{"compound": "NiLa2P", "space_group": "Pnma, no. 62", "method": "optB88-vdW", "calculated energy gap [eV]": 0.0}
{"compound": "PbSnLa4O10", "space_group": "P2/m, no. 10", "system": "+4.5% uniaxial deformation along [010]", "method": "HSE06", "calculated min. direct gap [eV]": 2.569, "hole effective mass mh* harmonically averaged over directions [mₑ]": 1.817, "E_strained − E_unstrained [meV/atom]": 19.28, "uniaxial stress σ (positive in tension) [GPa]": 9.831}
{"compound": "Ga2SiO5", "space_group": "Cmcm, no. 63", "method": "HSE06", "E_onset (α = 10 μm⁻¹) [eV]": 6.497, "reflectance at 589 nm [%]": 7.832, "refractive index n (λ = 589 nm)": 1.777, "Im(ñ) at 589 nm": 0.000, "refractive index n (λ = 193 nm)": 2.086, "Im(ñ) at 193 nm": 0.133}
{"compound": "SiSSe", "space_group": "P21/c", "method": "LDA", "remark": "doubtful", "hole effective mass mh* harmonically averaged over directions [mₑ]": 1.310}
{"compound": "Al2Ru", "space_group": "Fddd, no. 70", "experimental value": "Debye temperature 520 K (orthorhombic TiSi2 type, ceramic, from elastic constants, ultrasonic pulse echo)", "method": "vdW-DF2", "Hill shear modulus [GPa]": 89.88, "Young's modulus E in the Hill approximation [GPa]": 223.9, "νH": 0.246, "longitudinal sound speed in the polycrystalline material [km/s]": 6.748, "transverse wave speed cT in a polycrystalline solid [km/s]": 3.918, "elastic Debye temperature θD [K]": 528.9}
{"compound": "RuBi2", "space_group": "C2/m", "method": "LDA", "formation energy from the elements [eV/atom]": 0.1}
{"compound": "Cu2HgSiS3Se", "space_group": "Cm", "method": "r²SCAN", "elastic Debye temperature θD [K]": 281.8}
{"compound": "GaSc3In2N6", "space_group": "Pm, no. 6", "method": "r²SCAN", "transverse wave speed cT in a polycrystalline solid [km/s]": 4.320, "elastic Debye temperature θD [K]": 631.4}
{"compound": "Ga3WMo2O12", "space_group": "C2/m, no. 12", "method": "PBEsol", "volume per atom [Å3/atom]": 11}
{"compound": "ordered Cd0.25Hg0.25Zn0.5Te", "space_group": "Amm2, no. 38", "system": "ordered Cm structure with 46% unlike-atom pairs", "method": "GLLB-SC", "CBM effective mass [mₑ]": 0.06}
{"compound": "Sn2InAu3", "space_group": "P4mm, no. 99", "method": "SCAN+rVV10", "remark": "doubtful: it includes the strain energy of another functional's geometry", "formation energy from the elements [eV/atom]": -0.1}
{"compound": "As8Te3", "space_group": "R-3m", "system": "-1.5% biaxial strain in the (0001) plane", "method": "rev-vdW-DF2", "volume per atom [Å3/atom]": 24}
{"compound": "β-Ga2Se3", "space_group": "Cc", "experimental value": "band gap 1.98 eV (β, 300 K, electrical)", "method": "sX-LDA", "calculated min. direct gap [eV]": 1.766}
{"compound": "Pb2Sn2SSe3", "space_group": "P4mm", "method": "PBEsol", "volume per atom [Å3/atom]": 27}
{"compound": "rhombohedral perovskite CuLaO3", "system": "-1% uniaxial deformation along [0001]", "method": "SevenNet-l3i5 (machine-learned potential)", "E_strained − E_unstrained [meV/atom]": 0.624, "uniaxial stress σ (positive in tension) [GPa]": -1.688}
{"compound": "POI3", "space_group": "Pmn2_1, no. 31", "system": "+1% uniaxial deformation along [001]", "method": "PBEsol+D3", "remark": "doubtful: it relaxed to a cell whose proportions differ from the given one's by over 8%", "volume per atom [Å3/atom]": 32}